Calculated properties

With DFT (PBEsol), we obtain for scandium vanadium hydride (ScVH6) (#123) (remark: the magnetic order is undecided) a highest magnetic moment on any atom of 0.24 μB, a saturation magnetisation μ_0M_s of 0.09 T, an absolute spin polarisation at the Fermi level of 12 % and an energy of the lowest non-ferromagnetic order relative to the ferromagnetic state of 3 meV per magnetic atom.
With r2SCAN meta-GGA, we obtain for platinum dialuminide (PtAl2) (#140) a V/N of 16 Å³ per atom. Measurements on PtAl2 (Fm-3m) find a volume of 17.20 Å³/atom (diffraction).
With r2SCAN+U, we obtain for cesium vanadium fluoride (CsV2F6) (#74) a ρ_calc of 4.00 g/cc, an energy above the lowest-energy combination of other phases of -35 meV/atom and a total density of states (TDOS) at EF of 0.18 per eV per atom.
With r2SCAN+U+rVV10, we obtain for MnSbF8 (C2/c) a V/N of 13 Å³ per atom.
With r2SCAN meta-GGA, we obtain for sodium metagermanate (Na2GeO3) (#36) a net magnetic moment μ of 0.0 μ_B/atom.
Calculations on Li4Fe3VO8 (Cmm2) with r2SCAN+U yield a V/N of 9 Å³ per atom.
With r2SCAN meta-GGA, we obtain for Li3Ni2FeO6 (C2/m) (remark: the magnetic order is undecided) a net magnetic moment μ of 0.0 μ_B/atom.
With DFT (PBE), we obtain for MoPt2Si3 (Pmc21) an E_form of -0.6 eV atom⁻¹.